With DFT (r2SCAN), we obtain for Ca5ScO6 (C2/m) a computed band gap of 0.00 eV.
With r2SCAN+rVV10, we obtain for the (100) face of Cs4Sb2O5 (Cm) (remark: may be polar) a surface energy of 0.35 J/m2.
Calculations on the (210) face of ScVP (Pnma) with DFT (r2SCAN) yield a surface energy of 1.69 J/m2.
Calculations on Ca3Al2O6 (P21) with r2SCANh yield a formation energy of -3.22 eV/atom. Measurements on Ca3Al2O6 (Pa-3) find a formation enthalpy of -3590 kJ/mol (298 K, thermochemical tables).
Calculations on the (110) face of Zn3BeO4 (I-42m) with DFT (r2SCAN) yield a surface energy of 1.22 J/m2.
Calculations on SrCaTi2Ge2O10 (P21) with DFT (r2SCAN) yield a density of 4.41 g/cm³, an energy above competing phases of 0 meV/atom and a cohesive energy of 5.95 eV/atom.
With the Boltzmann equation for a metal (r2SCAN, scaled by Ziman's formula, with PBEsol's spin-orbit correction), we obtain for Y2IrGe (P21/m) a phonon-limited resistivity at 77 K by Ziman's formula of 18.24 μΩ cm.
With DFT (r2SCAN), we obtain for TiTaSi (Fmmm) a net magnetic moment of 0.00 μB/atom.